First-principles data

Within PBE force theorem, Monte Carlo, intermetallic Zr5MnTl3 [P63/mcm, No. 193] (transition: Néel) is found to have a force-theorem Neel temperature of 93 K.
Within r²SCAN, the sodium copper manganese selenide NaCuMn3Se4 [Pmn21, No. 31] is found to have a crystal density of 4.40 g/cm^3, an energy above the convex hull of competing phases of 12 meV atom⁻¹ and a cohesive energy of 3.63 eV per atom.
CeCuSi [P63/mmc] was studied in GGA-PBE, where its magnetization M equals 0.3 μ_B/atom. Experimentally, CeCuSi (P63/mmc) has a net moment of 0.4 μB/atom (roughly, extrapolated to zero field, at 4.2 K, by high-field magnetisation, on a powder).
the cesium bismuth copper chloride Cs2BiCuCl6 [P63mc, No. 186] was studied in r2SCAN+rVV10, where its crystal density equals 4.33 g/cm^3, its energy above the convex hull of competing phases equals 18 meV atom⁻¹ and its cohesive energy equals 3.22 eV per atom.